First-principles data

PBE predicts that Pd₂PtRuSi₈ (Pmm2, no. 25) (lattice fixed to that of Co₂RuPtSi₈) has a mean distance to the nearest neighbour of 2.377 Å and a mean distance from the Pd site to its 8 nearest neighbours of 2.408 Å.
PET-OMAD-S+D3(BJ) (machine-learned potential) predicts that CdO₂Zn (P3m1, no. 156) (-2.25% biaxial strain in (0001), no Poisson relaxation) has an energy relative to the unstrained cell of 10.92 meV/atom and a mean in-plane stress, positive in tension of -6.011 GPa.
PBEsol gives PbFCl-type BaBrF (uniaxial strain ∥ [110]: +2.4%) a mean transverse strain of -0.737 %.
PBE gives Ge₃Si (P-4m2, no. 115) (shear strain of +3% between the [100] and [001] directions) (remark: doubtful: the gap is so narrow that the bands may be crossed or inverted) a calculated smallest direct gap of 0.511 eV.
PBE gives GeN₈Si₂Sn₃ (Pm, no. 6) (+2% biaxial strain in (001), no Poisson relaxation) an electron effective mass of 0.20 m_e.
PBEsol predicts that tetragonal WSi2 (I4/mmm) has a volume of 13.4 Å³/atom. Experiment gives it a volume of 13.48 Å³/atom (diffraction).
PET-OMat-S+D3(BJ) (machine-learned potential) predicts that In₂SSe (R3m, no. 160) (uniaxial strain ∥ [0001]: +0.75%) has a volume of 27.9 Å³/atom.
PBE gives KY2CuS4 (Cmcm) (+1% biaxial strain in the (001) plane, other dimensions held) (remark: doubtful: the differences between the cells may be largely numerical noise or rounding) an electron effective mass of 0.70 m_e.
SevenNet-l3i5 (machine-learned potential) gives CaCdMo2O8 (I-4) (-1% biaxial strain in the (100) plane) a volume of 13.2 Å³/atom.
r2SCAN predicts that GeSbScSe₂Te₂ (I-4m2, no. 119) (uniaxial strain ∥ [001]: +2.4%, transverse dimensions constant) has a mean distance to the nearest neighbour of 2.838 Å, a shortest distance from Se to its first shell of neighbours of 2.769 Å and a longest distance from Se to its first shell of neighbours of 2.895 Å.
GW (G0W0 from PBE) predicts that wurtzite AlAs (P6₃mc, no. 186) (biaxially strained by -2% in the (10-10) plane) has a calculated band gap of 2.09 eV. When unstrained AlAs (zinc blende, F-43m) is measured, the band gap is 2.15 eV (300 K, indirect).
HSEsol predicts that WMoO6 (P4mm) (-0.8% uniaxial strain along [100]) has a calculated band gap of 1.14 eV.
PBE predicts that CaOsO3 (I4/mcm) has a lowest optical phonon at the zone centre (negative if imaginary) of 42.45 cm⁻¹.
LDA gives HgS₄Zn₃ (P3m1, no. 156) an electron effective mass of 0.10 m_e.
TPSS predicts that MoNb₃S₈ (P-6m2, no. 187) (remark: doubtful) has a density of states within about 0.4 eV of the Fermi level of 0.522 states/eV per atom.
HSE06 predicts that INaSiSr₂ (P4mm, no. 99) (uniaxial strain ∥ [001]: -2%) has a calculated band gap of 0.31 eV.
PBEsol predicts that Hf₂O₈SiW (P3m1, no. 156) has a volume of 25.5 Å³/atom.
PBEsol gives HfWO5 (Pm) (-1% biaxial strain in the (010) plane) a longest distance from W to its first shell of neighbours of 2.048 Å and a strain normal to the (010) plane of 0.121 %.
HSE06 predicts that Mn3Fe3O8 (R-3m) (remark: not the ground state) has a calculated band gap of 0.00 eV.
LDA (VWN) gives AlBN2 (P-4m2) (-3.6% biaxial strain in the (001) plane, other dimensions held) an electron effective mass of 0.50 m_e.
PBE0@PBE gives AsO₈PPb₃ (R3m, no. 160) a calculated smallest direct gap of 5.282 eV.
PBEsol predicts that a 2D sheet of BiSbSeTe₂ (uniaxial strain of +4.5% in the sheet plane, transverse to the shortest primitive vector) has a hole mass (harmonic mean over directions) of 0.386 m_e, an energy relative to the unstrained cell of 11.12 meV/atom and a uniaxial stress, positive in tension of 2.650 N/m.
LDA predicts that delafossite CrCuO₂ (remark: not the ground state) has a calculated band gap of 0.62 eV. When CrCuO2 (R-3m) is measured, the band gap is 3.2 eV.
PET-OMat-S (machine-learned potential) predicts that BaClPTi (R3m, no. 160) has an elastic constant C11 of 34.16 GPa, an elastic constant C12 of 23.68 GPa, an elastic constant C13 of 28.89 GPa, an elastic constant C33 of 71.45 GPa and an elastic constant C44 of 10.50 GPa.